Simulation summary

Ti3MoN2 (Imm2, No. 44)
functional: r2SCAN
Drude plasma energy (mean over directions): 2.955 eV
resistivity times mean free path, ρλ (mean over directions): 15.51 10⁻¹⁶ Ω m²

Hg3Zn5S8 (P3m1, No. 156)
functional: PBEsol
bulk modulus: 69 GPa

rhombohedral BaTiO3 (R3m, No. 160), uniaxial strain ∥ [1-100]: -2.4%, transverse dimensions constant
functional: HSE06
calculated band gap: 3.61 eV
lab value: unstrained BaTiO3 (P4mm): band gap = 3.3 eV

Sc2SnSb (R-3m, No. 166), cell parameters taken from Sc2SnAs
functional: LAK
density of states within about 0.2 eV of the Fermi level: 0.311 states/eV per atom
mean Fermi velocity: 6.929 10⁵ m/s

PbSi4C5 (I-4m2, No. 119)
functional: PET-MAD-S 1.6+D3(BJ) (machine-learned potential)
bulk modulus: 191 GPa

Ni8Sn (I4/mmm, No. 139)
functional: SOGGA
energy of formation: -0.08 eV per atom

BiCu2Sn4 (R-3m, No. 166)
functional: rVV10
remark: doubtful: it includes the strain energy of another functional's geometry
energy of formation: 0.08 eV per atom

SrPbSSe (P4/mmm, No. 123)
functional: r2SCAN
lowest optical phonon at the zone centre (negative if imaginary): -61.89 cm⁻¹

Y2Rh3Al (R-3m, No. 166)
functional: r2SCAN
resistivity at 300 K: 19.8 μΩ cm

WTaNb2C2 (P3m1, No. 156)
functional: r2SCAN
resistivity from phonons at 300 K (in the basal plane): 21.10 μΩ cm
resistivity from phonons at 300 K (along c): 18.07 μΩ cm
electron-phonon coupling constant λ: 0.370
electrons' mean free path at 300 K: 8.454 nm

L10 NiFe (P4/mmm, No. 123), +3.6% shear, axes [001] and [100]
functional: HISS
density of states within about 0.2 eV of the Fermi level: 0.170 states/eV per atom
spin polarisation near the Fermi level: 17.62 %
largest spin moment on one atom: 3.327 μB
energy relative to the unstrained cell: -71.92 meV/atom
shear stress: 0.902 GPa
lab value: unstrained NiFe (alloy, Fm-3m): ordered moment = 2.6 μB (for Fe, neutron diffuse scattering)

SrRu2As2 (I4/mmm)
functional: PBEsol+DMFT
calculated band gap: 0.00 eV
lab value: band gap = 0 eV (a metal, no gap)

NaZnBi (P63mc, No. 186)
functional: PBEsol
density: 6.849 g/cm³
mean distance to the nearest neighbour: 2.890 Å
lattice constant a: 4.695 Å
lattice constant c: 7.552 Å
mean distance from the Bi site to its 10 nearest neighbours: 3.131 Å

Ti2SnS6 (P-3m1, No. 164)
functional: r²SCAN+rVV10
density: 3.635 g/cm³
mean distance to the nearest neighbour: 2.472 Å
lattice constant a: 3.505 Å
lattice constant c: 17.47 Å
mean distance from the Ti site to its 6 nearest neighbours: 2.442 Å

Sr2Ge (Fm-3m)
functional: HLE16
remark: doubtful
mean electronic relative permittivity: 8.694
long-wavelength refractive index (mean over directions): 2.949

VWRhPt (Pmmm, No. 47), +1.5% shear, axes [100] and [001]
functional: PBEsol
density of states within about 0.2 eV of the Fermi level: 0.543 states/eV per atom
mean Fermi velocity: 5.834 10⁵ m/s
energy relative to the unstrained cell: 1.885 meV/atom
shear stress: 2.873 GPa